First-principles data

When CrZnAl₂ [I4/mmm] (no spin) is calculated with DFT (r2SCAN), the computed band gap is 0.00 eV. We ran hybrid DFT (HSE06) on Li₂ZnB₂O₅ [C222₁] and found that its computed band gap is 6.05 eV. We ran hybrid DFT (HSE06) on BaSrFe₂O₅ [Immm] and found that its computed band gap is 1.84 eV. We ran DFT (r2SCAN) on Sr12(O2)13 [P-1] and found that its computed band gap is 0.76 eV. We ran DFT (PBE) on bcc iron [Im-3m] and found that its computed band gap is 0.00 eV. When Fe (Im-3m) is measured, the band gap is 0 eV (a metal, no gap). We ran PBE0 on cubic BaZrO3 [Pm-3m] and found that its computed band gap is 5.47 eV. Experiment gives it a band gap of 5.1 eV (powder, UV-vis diffuse reflectance). We ran hybrid DFT (HSE06) on RbCdBr₃ (rubidium cadmium bromide) [Pm-3m] and found that its computed band gap is 1.97 eV. When ThZr2O6 [C2/c] is calculated with DD-r2SCANH with spin-orbit coupling, the computed band gap is 6.59 eV. We ran DD-r2SCANH with spin-orbit coupling on RbLuSe2 [R-3m] and found that its computed band gap is 3.23 eV. When Y₆Fe₇Al₅ [R-3m] is calculated with DFT (r2SCAN), the computed band gap is 0.00 eV. We ran an optimally tuned hybrid with spin-orbit coupling on NaCa2LaS4 [Cmmm] and found that its computed band gap is 4.01 eV. When LaWN3 [R-3c] (no spin) is calculated with DFT (PBE), the computed band gap is 0.00 eV. Measurements on LaWN3 (R3c) find a band gap of 1.2 eV (powder). We ran hybrid DFT (HSE06) on POIBr₂ [P-1] and found that its computed band gap is 3.57 eV. When Rb3AlC8Cl6 [P1] is calculated with r2SCAN+rVV10, the computed band gap is 0.06 eV. We ran hybrid DFT (HSE06) on La3NF6 [Imm2] and found that its computed band gap is 4.15 eV. We ran r2SCAN+U on BaPaUO₆ [P4/nmm] and found that its computed band gap is 2.52 eV. When NaAlSe₂ [I4/mcm] is calculated with hybrid DFT (HSE06), the computed band gap is 3.21 eV. We ran hybrid DFT (HSE06) on Zn3As2 [Pn-3m] and found that its computed band gap is 0.00 eV. As measured, Zn3As2 (tetragonal) has a band gap of 0.93 eV (300 K). When Li₃Fe₅VF₁₈ [P321] is calculated with r2SCAN+U, the computed band gap is 0.96 eV. We ran DD-r2SCANH with spin-orbit coupling on CuSnF₃ [R3m] and found that its computed band gap is 3.69 eV. We ran DFT (PBEsol) on TiGa [Cmcm] and found that its computed band gap is 0.00 eV. We ran r2SCAN+D4 on Sb₂TeSe₂ [R-3m] and found that its computed band gap is 0.00 eV. We ran DD-r2SCANH with spin-orbit coupling on KSbS₂ [Cc] and found that its computed band gap is 2.68 eV. When KSbS2 (C2/c) is measured, the band gap is 1.67 eV (polycrystal, 300 K, database entry flagged as not calculated). When SrTiN₂ [P4/nmm] is calculated with hybrid DFT (HSE06), the computed band gap is 1.96 eV. Measurements on SrTiN2 (P4/nmm) find a band gap of 1.63 eV (polycrystal, optical absorption edge).